Simulation summary

Q: What does r2SCAN meta-GGA give for Na3Sc2SbS6 [C2/m]?
A: The V/N is 21.0 Å3/atom.

Q: What does r2SCAN meta-GGA give for Sn$_3$Ti$_2$Sc$_4$C$_3$ [C2/c, no. 15]?
A: The V/N is 16.9 Å3/atom.

Task: estimate the r2SCAN meta-GGA result for In$_2$Cu$_2$Ca [C2/m, no. 12].
Answer: V/N 21.1 Å3/atom

Q: What does r2SCAN meta-GGA give for URb$_2$Si$_4$O$_{12}$ [P$\bar{1}$, no. 2]?
A: The V/N is 15.7 Å3/atom.
In the lab, it shows a volume of 15.75 Å³/atom (293 K, diffraction).

Q: What does r2SCAN meta-GGA give for GaCrNb [Amm2, no. 38]?
A: The V/N is 15.1 Å3/atom.

Q: What does r2SCAN+rVV10 give for InMg$_3$Te$_4$ [I$\bar{4}$2m, no. 121]?
A: The V/N is 35.2 Å3/atom.

Q: What does r2SCAN+U give for brownmillerite GaMnSr$_2$O$_5$?
A: The V/N is 13.3 Å3/atom.
In the lab, it shows a volume of 13.32 Å³/atom (diffraction).

Q: What does r2SCAN meta-GGA give for Ag2TiV2Se6 [C2/m]?
A: The V/N is 21.0 Å3/atom.

Task: estimate the r2SCAN meta-GGA result for SnPd$_2$LaP [P4/nmm, no. 129].
Answer: V/N 20.0 Å3/atom

Task: estimate the r2SCAN meta-GGA result for rhombohedral barium tin fluoride BaSnF4 [R-3m, No. 166].
Answer: V/N 18.1 Å3/atom

Q: What does r2SCAN+U give for PdCoO$_4$ [Imm2, no. 44]?
A: The V/N is 9.9 Å3/atom.

Task: estimate the r2SCAN meta-GGA result for Zn$_2$Rh$_4$Ba$_3$ [C2/m, no. 12].
Answer: V/N 23.9 Å3/atom

Task: estimate the r2SCAN meta-GGA result for WSr$_4$N$_4$Cl$_2$ [P2$_1$/m, no. 11].
Answer: V/N 22.0 Å3/atom

Q: What does r2SCAN meta-GGA give for Cr$_5$B$_2$P [I4/mcm, no. 140]?
A: The V/N is 10.1 Å3/atom.

Q: What does r2SCAN meta-GGA give for sarrabusite (Pb$_5$CuSe$_4$O$_{12}$Cl$_4$)?
A: The V/N is 18.1 Å3/atom.
As measured, it has a volume of 18.39 Å³/atom (diffraction).

Task: estimate the r2SCAN meta-GGA result for tetragonal Bi2IrO6 [P42/mnm, No. 136].
Answer: V/N 14.1 Å3/atom

Task: estimate the r2SCAN+rVV10 result for C$_{14}$H$_{12}$O$_8$SZn [P2/c, no. 13].
Answer: V/N 9.6 Å3/atom

Task: estimate the r2SCAN meta-GGA result for Fe3Te4 [R-3].
Answer: V/N 23.4 Å3/atom

Q: What does r2SCAN meta-GGA give for Sr2Mg5In5 [Pmmm]?
A: The V/N is 27.3 Å3/atom.

Task: estimate the r2SCAN+rVV10 result for K2AtBr5 [P-1].
Answer: V/N 37.3 Å3/atom

Task: estimate the r2SCAN meta-GGA result for YbNa$_2$GeO$_4$ [I$\bar{4}$2m, no. 121].
Answer: V/N 14.9 Å3/atom

Q: What does r2SCAN+rVV10 give for tetragonal NaPdPSe4 [I4/mcm, No. 140]?
A: The V/N is 26.0 Å3/atom.

Task: estimate the r2SCAN meta-GGA result for Na$_2$YbC$_2$O$_6$F [C2/c, no. 15].
Answer: V/N 12.2 Å3/atom

Q: What does r2SCAN meta-GGA give for HfCrRuAl [F-43m]?
A: The V/N is 15.5 Å3/atom.

Q: What does r2SCAN meta-GGA give for Al$_2$La$_8$Si [C2/m, no. 12]?
A: The V/N is 31.0 Å3/atom.

Q: What does r2SCAN meta-GGA give for Cd$_3$K$_2$O$_4$ [C2/c, no. 15]?
A: The V/N is 17.3 Å3/atom.

Q: What does r2SCAN meta-GGA give for PuPtZnO$_6$ [P$\bar{3}$1c, no. 163]?
A: The V/N is 11.9 Å3/atom.

Task: estimate the r2SCAN+U result for RbPuO$_6$Se [P1, no. 1].
Answer: V/N 19.7 Å3/atom

Q: What does r2SCAN meta-GGA give for MnEuOS [P6$_3$mc, no. 186]?
A: The V/N is 18.8 Å3/atom.

Task: estimate the r2SCAN+U result for WTmSr$_2$O$_6$ [C2/m, no. 12].
Answer: V/N 13.7 Å3/atom

Q: What does r2SCAN+rVV10 give for AuAsS$_4$ [P$\bar{1}$, no. 2]?
A: The V/N is 26.4 Å3/atom.

Q: What does r2SCAN meta-GGA give for Hf3NbC4 [Cmmm]?
A: The V/N is 12.1 Å3/atom.